LaInF₆ in Fm3̄m
functional: HSE06 hybrid DFT
formation enthalpy: -3.49 eV/atom

Nb₃MoS₈ in R3m
functional: DFT-LDA
formation enthalpy: -1.19 eV/atom

NiPt₃Al₈ in Pm3̄m
functional: r2SCAN meta-GGA
formation enthalpy: -0.83 eV/atom

ZrTiPd in P4/mmm
functional: r2SCAN-L
formation enthalpy: -0.41 eV/atom

Cd₆Te₅Se in Cm
functional: BLYP
remark: doubtful: it includes the strain energy of another functional's geometry
formation enthalpy: -0.53 eV/atom

BaAs₃ in C2/m
functional: PET-MAD-S 1.6 (machine-learned potential)
formation enthalpy: -0.79 eV/atom

NbWVC₃ in Amm2
functional: MS-B86bl
formation enthalpy: -0.08 eV/atom

Hf₄CoAl in I422
functional: mBEEF
formation enthalpy: -0.20 eV/atom

BaMgAu₂Al₂ in P3̄m1
functional: DFT (PBEsol)
formation enthalpy: -0.58 eV/atom

titanite-type CaAlSiO₄F
functional: PBEsol+D3
formation enthalpy: -3.33 eV/atom
measured: formation enthalpy = -2728 kJ/mol (298.15 K, thermodynamic retrieval using the calorimetric entropy)

CaLaIr₂ in Fm3̄m
functional: SevenNet-0 (machine-learned potential)
formation enthalpy: -0.39 eV/atom

NaLi2Sb in R3m
functional: DFT (PBEsol)
formation enthalpy: -0.51 eV/atom

Be₄CdZn₃Se₈ in P3m1
functional: r2SCAN meta-GGA
formation enthalpy: -0.81 eV/atom

Hg₂Mg₂S₃Se in Pmm2
functional: TM
formation enthalpy: -0.76 eV/atom

MgV₂O₆ in C2/m
functional: WC
remark: doubtful: it includes the strain energy of another functional's geometry
formation enthalpy: -2.45 eV/atom
measured: formation enthalpy = -2208.3 kJ/mol (298 K)

Hf₂GaN in P6₃/mmc
functional: SCAN+rVV10
remark: doubtful: it includes the strain energy of another functional's geometry
formation enthalpy: -1.28 eV/atom

In₂GaAsSb₂ in P4̄m2
functional: DFT-LDA
formation enthalpy: -0.14 eV/atom

In₂Ga₂AlAs₅ in I4̄m2
functional: DFT-LDA
remark: doubtful: it includes the strain energy of another functional's geometry
formation enthalpy: -0.29 eV/atom

TaMo₄W in Amm2
functional: RPA@r2SCAN
formation enthalpy: -0.09 eV/atom

GaSb₃SeTe₅ in Pm
functional: DFT-LDA
formation enthalpy: -0.15 eV/atom

Al₅P₂As₂Bi in R3m
functional: rVV10
formation enthalpy: -0.38 eV/atom

PdBi₂ in Pa3̄
functional: SCAN
remark: doubtful: it includes the strain energy of another functional's geometry
formation enthalpy: -0.19 eV/atom

BaSrBeAs₂ in Cmc2₁
functional: PET-OMat-S (machine-learned potential)
formation enthalpy: -0.87 eV/atom

HfZrTiS₆ in Cm
functional: mBEEF
remark: doubtful: it includes the strain energy of another functional's geometry
formation enthalpy: -1.60 eV/atom

Sn₄S₆TeSe in Cm
functional: DFT-LDA
formation enthalpy: -0.39 eV/atom

ScOI in C2/m
functional: MACE-MPA-0+D3(BJ) (machine-learned potential)
formation enthalpy: -2.85 eV/atom

Ta₂Mo₂CN in P3̄m1
functional: HSE06 hybrid DFT
formation enthalpy: -0.40 eV/atom

Zr₄V₂C₃ in P31m
functional: DFT (PBEsol)
formation enthalpy: -0.48 eV/atom

SnZnS2 in R-3m
functional: N12
formation enthalpy: -0.34 eV/atom

KAgN₂S₆ in R3m
functional: r2SCAN+SOC
formation enthalpy: 0.29 eV/atom

K2PdS2 in Cmc21
functional: DFT (PBEsol)
formation enthalpy: -0.94 eV/atom

ThOHF in R3̄m
functional: SevenNet-0+D3(BJ) (machine-learned potential)
formation enthalpy: -2.80 eV/atom